formula	space group	functional	energy of formation [eV per atom]	experiment
Tl2Te	C2/c, #15	LDA	-0.22	formation enthalpy = -92 kJ/mol (298 K)
ZrPd	Cmcm	revPBE+D3	-0.63	ZrPd (Cm): formation enthalpy = -122.6 kJ/mol, or -0.6353 eV/atom (high-temperature mixing calorimetry at 1400 K)
CuB2O4	I-42d, #122	r2SCAN0	-2.23	-
KTaO3	Pm-3m	BLYP	-2.80	formation enthalpy = -1408 kJ/mol (perovskite, powder, calorimetry)
Ba4Ga4SnSe12	P-421c, #114	r²SCAN	-1.39	-
LuAu2	I4/mmm, #139	HSE06	-0.86	-
Ba2InSbSe5	Cmc21, #36	r2SCAN+D3	-1.41	-
Ir3Ge7-type Mo3Sb7	-	r2SCAN+D3	-0.03	-
rock-salt HfC	Fm-3m, #225	BEEF-vdW	-0.92	formation enthalpy = -208 kJ/mol (NaCl-type)
Mg10Si3O14(OH)4	Pnn2, #34	r2SCAN+D4	-2.75	Mg10Si3O14(OH)4 (superhydrous B, Pnnm): formation enthalpy = -9328 kJ/mol (298 K, drop-solution calorimetry)
Y3Ga5O12	Ia-3d, #230	r²SCAN	-2.82	-
seligmannite (PbCuAsS3)	-	vdW-DF2	-0.39	-